We ran r2SCAN on Mg6VO8 (Fm-3m) and found that its largest local moment is 0.77 Bohr magnetons, its magnetisation μ0M is 0.00 T and its magnetic energy difference ΔE = E_other − EFM (lowest-energy other order) is -2 meV per magnetic atom.

When BaSr2O3 (Immm) is calculated with r²SCAN+rVV10, the shear modulus μ is 51 GPa and the Young's modulus is 128 GPa.

When LiAgGa2Te4 (I-4) is calculated with r²SCAN+rVV10, the shear modulus μ is 16 GPa and the Young's modulus is 42 GPa.

We ran r2SCAN on a (10-14)-oriented SrZrP2 surface (R-3m) and found that its work function Φ is 3.80 eV.

We ran r2SCAN on PrAg8Al4 (I4/mmm) and found that its formation enthalpy is -0.22 eV atom⁻¹.

When Ba3Zr2O7 (I4/mmm) is calculated with SCAN, the mass density is 6.09 g/cc.

We ran r2SCAN on ErFe3Ge2 (P6/mmm) (remark: 4f moments left out) and found that its magnetic moment per atom is 0.00 Bohr magnetons per atom.

We ran PBEsol on the (001) surface of SrRu2As2 (I4/mmm) and found that its surface energy is 0.78 J/m².

We ran r²SCAN+rVV10 on LaRuGa3 (Pm-3m) and found that its bulk modulus K is 111 GPa.

When a (001)-oriented InBF4 surface (Pnma) is calculated with r²SCAN+rVV10, the ionization potential is 6.87 eV.

When Al2BiP (P-4m2) is calculated with r2SCAN, the volume is 25.7 Å3/atom.

We ran HSE06, as a correction to r²SCAN on a (001)-oriented Zr3SiO8 surface (I-42m) (remark: about 0.4 eV less on a face of like energy) and found that its electron affinity (EA) from the HSE06 hybrid functional is 3.04 eV and its ionisation potential at the HSE06 level is 8.70 eV.

When a (001)-oriented Na2Ni3O5 surface (P-1) is calculated with r²SCAN+U+rVV10 (remark: may be polar), the surface energy is 0.95 J/m².

We ran r²SCAN+rVV10 on CuP2 (P2_1/c) and found that its magnetic moment per atom is 0.00 Bohr magnetons per atom.

We ran r2SCAN on Sc2Ni3Ge5 (Cmc21) and found that its volume is 15.1 Å3/atom.

We ran r2SCAN on a (110)-oriented ZrFeSb surface (F-43m) and found that its work function Φ is 4.01 eV.

When RbCrF6 (R-3) is calculated with HSE06, the calculated minimum direct band gap is 2.95 eV and the calculated band gap with SOC is 2.93 eV.

When Zn2GaO2N (Cmc2_1) is calculated with the study of doping limits (r²SCAN, against HSE06's band edges), the n-type pinning energy below the CBM is -0.73 eV, the p-type doping limit relative to the valence band maximum is 2.26 eV and the minimum of the electron and hole doping limits is -0.73 eV.

When the (001) surface of RaSiO3 (P212121) is calculated with r2SCAN, the semi-local DFT electron affinity (EA) is 0.51 eV and the IE (semilocal DFT) is 5.29 eV.

We ran r²SCAN+rVV10 on La3CuGeSe7 (P6_3) and found that its magnetic moment per atom is 0.00 Bohr magnetons per atom.

When ThNbN3 (Cmcm) is calculated with HSE06, the calculated minimum direct band gap is 1.96 eV and the calculated band gap with SOC is 1.97 eV.

We ran r²SCAN+rVV10 on HgSnSe (P2_1/m) and found that its formation energy of the most stable exchange antisite pair is 0.53 eV.

We ran HSE06+D3 on Y2GeI2 (R-3m) and found that its volume is 30.8 Å3/atom.

We ran r2SCAN on a (210)-oriented Ba3InN surface (Pm-3m) and found that its work function Φ is 2.30 eV.

When La3Co4Si4 (I-43m) is calculated with PBEsol, the volume is 17.0 Å3/atom.

We ran HSE06 on Cd2AsCl2 (P2_1/c) and found that its calculated minimum direct band gap is 2.10 eV and its calculated band gap with SOC is 1.91 eV.

When ZnAlON (P3m1) is calculated with the study of doping limits (r²SCAN, against HSE06's band edges), the p-type doping limit relative to the valence band maximum is 2.37 eV.

We ran r2SCAN on a (10-12)-oriented Zr3Ti2Ge3 surface (P6_3/mcm) and found that its surface energy is 2.04 J/m².

When a (102)-oriented Cu2BeSiTe4 surface (I-42m) is calculated with the study of adsorption in HSE06 (starting from r²SCAN+rVV10's structures) (remark: at this coverage), the HSE06-calculated oxygen adsorption energy ΔE_O is 0.40 eV.

When Sb4Se3S3 (alloy, Pnma) is measured, the band gap is 1.33 eV (nanostructure, optical absorption). When Sb4Se3S3 (Pmc2_1) is calculated with HSE06, the calculated E_gap is 1.49 eV.

When the (001) surface of Sc8Sb4Te3 (C2/m) is calculated with r2SCAN, the surface energy is 0.48 J/m².

When a neutral O vacancy in TeS4O14 (P21/c) (O-rich) is calculated with r²SCAN+rVV10, the ΔEf is 1.82 eV.